{"formula": "Mo2SeTe3", "sg": "P3m1", "xc": "PBE+D3(BJ)", "calculated lowest direct bandgap [eV]": 0.913}
{"formula": "ordered MoSe1.75Te0.25", "sg": "No. 6", "case": "biaxially strained by +1.5% in the (001) plane", "xc": "HSEsol", "calculated lowest direct bandgap [eV]": 1.483}
{"formula": "monoclinic lithium metaborate", "xc": "DFT (LDA)", "calculated lowest direct bandgap [eV]": 5.457, "measured": "optical gap 7.56 eV (vacuum-UV transmission cutoff)"}
{"formula": "pyrochlore lanthanum dititanate", "case": "biaxially strained by +2% in the (001) plane, cell otherwise fixed", "xc": "DFT-HSE06", "calculated lowest direct bandgap [eV]": 4.266, "measured": "unstrained La2Ti2O7 (monoclinic perovskite, P21): band gap 3.8 eV"}
{"formula": "YSc4InN6", "sg": "No. 38", "case": "biaxially strained by -1.2% in the (001) plane", "xc": "DFT-r2SCAN", "calculated lowest direct bandgap [eV]": 1.442}
{"formula": "PbNb2O6 (lead niobate)", "sg": "No. 146", "xc": "HSE06@PBE", "calculated lowest direct bandgap [eV]": 4.605}
{"formula": "GeBi2Sb2Se7", "sg": "P3m1", "case": "+1% biaxial strain in the (0001) plane", "xc": "HSE06@PBE", "remark": "doubtful: the step to a band edge, which was taken from another method's bands, may not hold here", "calculated lowest direct bandgap [eV]": 0.281}
{"formula": "Ge2SiN4", "sg": "No. 9", "case": "uniaxial ε_[010] = -3%, ε⊥ = 0", "xc": "DFT-HSE06", "calculated lowest direct bandgap [eV]": 4.586}
{"formula": "Pb2Si3C5", "sg": "No. 5", "xc": "HSE06@PBE", "calculated lowest direct bandgap [eV]": 2.765}
{"formula": "SnSe (stannous selenide)", "sg": "No. 225", "case": "fixed GeSe cell", "xc": "RPBE", "remark": "doubtful: the k-points may have missed a band edge, or a crossing of bands", "calculated lowest direct bandgap [eV]": 0.310, "measured": "unstrained SnSe (Pnma): smallest direct gap 1.3 eV (bulk)"}
{"formula": "InGa4BN6", "sg": "No. 156", "xc": "HSE06@PBE", "calculated lowest direct bandgap [eV]": 2.009}
{"formula": "InGaAl2N4", "sg": "P-42m", "case": "+6.75% shear strain between [110] and [001]", "xc": "GW (G₀W₀@PBE)", "calculated lowest direct bandgap [eV]": 2.939}
{"formula": "TiGe2O6", "sg": "No. 5", "xc": "DFT-HSE06", "calculated lowest direct bandgap [eV]": 5.871}
{"formula": "Y2GeSiO7", "sg": "No. 8", "case": "biaxially strained by -0.5% in the (010) plane", "xc": "DFT-PBE", "calculated lowest direct bandgap [eV]": 4.422}
{"formula": "cubic trisilicon tetranitride", "xc": "DFT-HSE06", "calculated lowest direct bandgap [eV]": 4.778, "measured": "band gap 5.05 eV (γ, spinel, direct)"}
{"formula": "Hf2ZrTiO8", "sg": "No. 8", "xc": "rSCAN", "calculated lowest direct bandgap [eV]": 3.591}
{"formula": "CdSnO2", "case": "sheet, on the lattice of PbSnO2", "xc": "DFT-PBE", "calculated lowest direct bandgap [eV]": 1.326}
{"formula": "GeSi5", "sg": "No. 156", "case": "biaxially strained by +2% in the (0001) plane, cell otherwise fixed", "xc": "rSCAN", "calculated lowest direct bandgap [eV]": 0.697}
{"formula": "KHV2O6", "sg": "No. 146", "xc": "PW91", "calculated lowest direct bandgap [eV]": 2.276}
{"formula": "Ba3ZrTi2O9", "sg": "No. 123", "case": "biaxially strained by -3.6% in the (001) plane", "xc": "DFT-PBEsol", "calculated lowest direct bandgap [eV]": 1.934}
{"formula": "In7P4As3", "sg": "No. 8", "xc": "DFT-PBEsol", "remark": "doubtful: the gap is so narrow that the bands may be crossed or inverted", "calculated lowest direct bandgap [eV]": 0.111}
{"formula": "ScZnInO4", "sg": "No. 160", "xc": "PBE0", "calculated lowest direct bandgap [eV]": 4.230}
{"formula": "Sc2Ge2S5", "sg": "No. 164", "xc": "DFT-HSE06", "calculated lowest direct bandgap [eV]": 1.368}
{"formula": "WMoS2Se2", "sg": "No. 156", "xc": "rev-vdW-DF2", "calculated lowest direct bandgap [eV]": 1.406, "measured": "WMoS2Se2 (alloy, P63/mmc): optical gap 1.74 eV (nanostructure, UV-Vis absorbance)"}
{"formula": "MgSn3O4", "case": "2D sheet", "xc": "DFT-HSE06", "calculated lowest direct bandgap [eV]": 3.654}
{"formula": "ScB5N6", "sg": "No. 155", "xc": "PBE+D3(BJ)", "calculated lowest direct bandgap [eV]": 2.428}
{"formula": "GeSi2N4", "sg": "Pm", "xc": "PBE+D3", "calculated lowest direct bandgap [eV]": 3.612}
{"formula": "HfMoO5", "sg": "Pm", "case": "at 2.5 GPa", "xc": "DFT-HSE06", "calculated lowest direct bandgap [eV]": 2.697}
{"formula": "2H-MoTe2", "sg": "P63/mmc", "case": "+1.5% biaxial strain in the (0001) plane, other dimensions held", "xc": "DFT (LDA)", "calculated lowest direct bandgap [eV]": 0.911, "measured": "unstrained MoTe2 (P63/mmc): smallest direct gap 1.06 eV (spectroscopic ellipsometry)"}
{"formula": "SnSi3", "sg": "P-4m2", "xc": "HSEsol", "calculated lowest direct bandgap [eV]": 1.025}
{"formula": "Hf2SnGeO8", "sg": "No. 71", "case": "5 GPa", "xc": "DFT-PBEsol", "calculated lowest direct bandgap [eV]": 2.110}
{"formula": "TiGeC2", "sg": "No. 186", "case": "biaxially strained by +1.6% in the (0001) plane, cell otherwise fixed", "xc": "GW (G₀W₀@PBE)", "calculated lowest direct bandgap [eV]": 1.699}